DFT results

At the HSE06 hybrid DFT level, BaInPbH in #156 shows a calculated band gap of 0.16 eV.
According to r2SCAN meta-GGA, Li2NiSn2 in #141 has a density of 5.73 g/cm³, an energy above competing phases of -3 meV/atom, a cohesive energy of 3.20 eV/atom and a states at Fermi level of 0.38 per eV per atom.
At the r²SCAN+U+V (U and V by linear response) level, NiMnCl4 in #43 (element: Ni) shows a largest moment of an atom by r2SCAN+U+V of 4.53 μB.
At the r2SCAN meta-GGA level, SiB3 (triboron silicide) in #10 shows a volume of 10.2 Å³ per atom.
At the PBE0 level, Sr3Sm2Zr4F28 in #14 shows a volume of 20.4 Å³ per atom.
According to r2SCAN meta-GGA, NH4MnAs3S6 in #146 has a largest atomic moment of 4.31 μB, a magnetisation of 0.00 T and a lead of parallel spins over the best other order of -3 meV per magnetic atom.
According to r2SCAN meta-GGA, KH4BO4 in I41/a has a net magnetic moment of 0.00 μB per atom.
According to r²SCAN linear response, eta-trimanganese dinitride (transition: Néel) has a Curie-Weiss temperature by linear response of -1040 K, a magnon bandwidth by linear response of 308 meV and a magnon speed by linear response of 57.5 km/s. Experiment gives it a Curie-Weiss temperature of -1070 K.
At the r2SCAN meta-GGA level, Cs2ThUO6 in #225 shows a density of 7.78 g/cm³, an energy above competing phases of 99 meV/atom and a cohesive energy of 6.13 eV/atom.
According to HSE06 hybrid DFT, 3R-copper(I) gallium oxide has a calculated least direct gap of 3.83 eV. As measured, CuGaO2 (Pna21) has an optical gap of 1.47 eV (at an unstated temperature, by diffuse reflectance, on a powder).
According to HSE06 hybrid DFT, K2BeS2 in Ibam has a formation energy of -1.25 eV per atom.
At the DFT (PBE) level, LuRu2B6 in #71 shows a volume of 9.8 Å³ per atom.
According to G0W0 with the Bethe-Salpeter equation (from r²SCAN), KHSO5·H2O in #15 has a calculated optical gap by G0W0 and the Bethe-Salpeter equation of 5.71 eV, an energy of the lowest direct exciton by G0W0 and the Bethe-Salpeter equation of 5.71 eV and a calculated binding energy of the exciton that the optical gap counts of 3.83 eV.
At the the learned potential PET-MAD, at its own relaxed structure and not DFT's level, LiCu2As2 in #139 shows a volume, as a learned potential alone relaxes it of 16.43 Å³ per atom, a formation energy, as a learned potential alone relaxes it of -0.246 eV per atom and an energy above rivals, as a learned potential alone relaxes it of 19 meV per atom.
At the DFT (PBE) level, Sr2MgBi2 in #36 shows a formation energy of -0.79 eV per atom.
At the PBEsol, at 300 K with vibrations level, Ba4Bi2O in #107 shows a volume at 300 K with vibrations by PBEsol of 36.79 Å³ per atom.
According to r2SCAN meta-GGA, CrZnSbTe in #156 (remark: the magnetic order is undecided) has a net magnetic moment of 0.79 μB per atom.
According to DFT (PBE), Mg2(H2PO2)3(OH) in #5 has a formation energy of -1.41 eV per atom.
According to r2SCAN meta-GGA, SrY2Al2O7 in I4/mmm has a volume of 11.1 Å³ per atom.
At the r2SCAN meta-GGA level, ScRhAs in #216 shows a formation energy of -1.03 eV per atom.
At the HSE06 hybrid DFT level, HgPdS2 in P21/c shows a calculated band gap of 1.49 eV.
According to HSE06 hybrid DFT, Rb8As2Te9 in #2 has a calculated least direct gap of 1.16 eV.
According to r²SCAN+rVV10, VClF3 in Aea2 has a volume of 15.9 Å³ per atom.
According to DFT (PBE), LiVCl3 in #194 has a volume of 28.8 Å³ per atom.
At the r²SCAN+rVV10 level, Mn(SeH)2 in #43 shows a largest atomic moment of 4.27 μB, a magnetisation of 0.00 T and a lead of parallel spins over the best other order of -80 meV per magnetic atom.
At the r²SCAN+U level, Li5Mn3F12 in #1 shows a largest atomic moment of 4.20 μB, a magnetisation of 0.00 T and a lead of parallel spins over the best other order of -6 meV per magnetic atom.
At the r²SCAN+U level, Rb2CoO3 in #12 shows a volume of 19.6 Å³ per atom.
According to r2SCAN meta-GGA, AcPuO4 in #166 has a density of 10.17 g/cm³, an energy above competing phases of -34 meV/atom and a cohesive energy of 6.43 eV/atom.
At the r2SCAN meta-GGA level, CaCu5-type YCo5 shows a density of 7.68 g/cm³, a cohesive energy of 4.71 eV/atom and a states at Fermi level of 0.87 per eV per atom. Experimentally, it has a density of 7.6 g/cm³ (X-ray density).
At the optB86b-vdW level, MoSBr in #216 shows a net magnetic moment of 0.00 μB per atom.
According to r²SCAN+rVV10, CaBiO2I in #63 has a formation energy of -2.04 eV per atom.
According to DFT (PBE), Hf3Ir2Pt13Sn2 in #123 has a volume of 16.4 Å³ per atom.